At the MACE-MPA-0 (machine-learned potential) level, CaO2SSn (P4/mmm) shows a min. optical phonon freq. at Γ (imag. as negative) of -270.5 cm⁻¹.

At the HSE06@PBE level, a 2D sheet of GeS2Se2Sn (uniaxially strained by +1% along a shortest lattice vector) shows a calculated direct band gap of 1.105 eV.

At the PBE level, HfN5Nb2Ti2 (R3m) (remark: doubtful) shows a density of states within about 0.2 eV of the Fermi energy of 0.387 states/eV per atom.

According to revPBE+D3(BJ), FSbSe2Sr (P4/nmm) has a V/N of 24 Å³/atom.

According to r²SCAN, Ba3MnO6Pt (R-3c) has a net magnetic moment μ of 0.5 Bohr magnetons per atom.

At the SevenNet-0 (machine-learned potential) level, SmMn2AlAs (I4mm) shows a V/N of 17 Å³/atom.

At the MACE-MPA-0 (machine-learned potential) level, Mg3O8Zn5 (P3m1) (P3m1 ordered phase, 12% dissimilar pairs) shows a ΔE relative to the P3m1 ordered structure (25% unlike pairs) of 0.645 meV per atom.

At the PET-OMat-S (machine-learned potential) level, AlC2Nb (P63mc) shows a bulk modulus B of 152 GPa.

At the PBEsol level, cubic perovskite caesium cadmium fluoride (Pm-3m) shows a V/N of 18 Å³/atom.

At the PBEsol level, hexagonal nickel monoselenide (P63/mmc) shows a V/N of 15 Å³/atom. Experiment gives it a volume of 15.51 Å³/atom (diffraction).

At the PBE level, In2PSb (R3m) shows a V/N of 31 Å³/atom.

According to LDA, B2 AuLu (Pm-3m) has a density of states within about 0.2 eV of the Fermi energy of 0.487 states/eV per atom and an average Fermi velocity of 7.073 10⁵ m/s.

According to optB88-vdW, hafnium(IV) telluride (P-3m1) has an elastic stiffness constant C13 of 10.43 GPa, an elastic stiffness constant C33 of 32.46 GPa and an elastic stiffness constant C44 of 11.36 GPa.

According to PET-MAD-S 1.6+D3(BJ) (machine-learned potential), Ge3PbRu4 (R3) has a V/N of 15 Å³/atom.

According to PBEsol+D3, AgCLiO3 (P1) (P1 ordered phase, 67% dissimilar pairs) (remark: doubtful: it relaxed to a cell whose proportions differ from the given one's by over 8%) has a me* of 0.88 m_0.

At the PBE+D3(BJ) level, WMoSe4 (P-6m2) (-1.2% biaxial strain in the (0001) plane) shows a (0001) out-of-plane strain of 0.497 %.

According to PBE, FeLaO2S (P4/mmm) has a theoretical density of 5.925 g/cc, an average nearest-neighbor distance of 2.224 Å, a lattice constant a of 4.022 Å, a c-axis lattice parameter of 4.483 Å and an average of the 4 shortest interatomic distances from the Fe site of 2.011 Å.

According to PBEsol, cesium strontium chloride (Cm) (+0.75% uniaxial deformation along [100]) (remark: doubtful) has a hole eff. mass (directional harmonic avg.) of 2.544 m_0.

According to PET-OMAD-S (machine-learned potential), 3R-CuLaO2 has a min. optical phonon freq. at Γ (imag. as negative) of 101.0 cm⁻¹.

According to vdW-DF, fcc metallic silver (at p = 5 GPa) has a calculated electronic band gap of 0.0 eV. Measurements on Ag (Fm-3m) at ambient pressure find a band gap of 0 eV (a metal, no gap).

At the PBEsol level, Cl6CsRbTi (F-43m) shows a theoretical density of 3.140 g/cc, an average nearest-neighbor distance of 2.609 Å, a lattice constant a of 10.04 Å and an average of the 6 shortest interatomic distances from the Ti site of 2.339 Å.

According to r²SCAN, cubic caesium silver bismuth chloride (-3.6% isotropic strain within the (111) plane) has a lattice constant a of 10.71 Å, a theoretical density of 4.322 g/cc, an average nearest-neighbor distance of 2.869 Å, a shortest Cl–X distance (X in the first shell) of 2.662 Å, a first-shell Cl bond distance (max.) of 2.692 Å and a (111) out-of-plane strain of 4.260 %. In the lab, unstrained Cs2AgBiCl6 (Fm-3m) shows a = 10.751 Å (single crystal, 293 K, single-crystal X-ray diffraction).

According to PBEsol, Hf2MgO6Zn (R3) has an enthalpy of formation of -2.9 eV/atom.

At the WC level, hafnium zirconate (Cmmm) (uniaxial strain ∥ [001]: +3%, transverse dimensions constant) shows a calculated electronic band gap of 3.5 eV.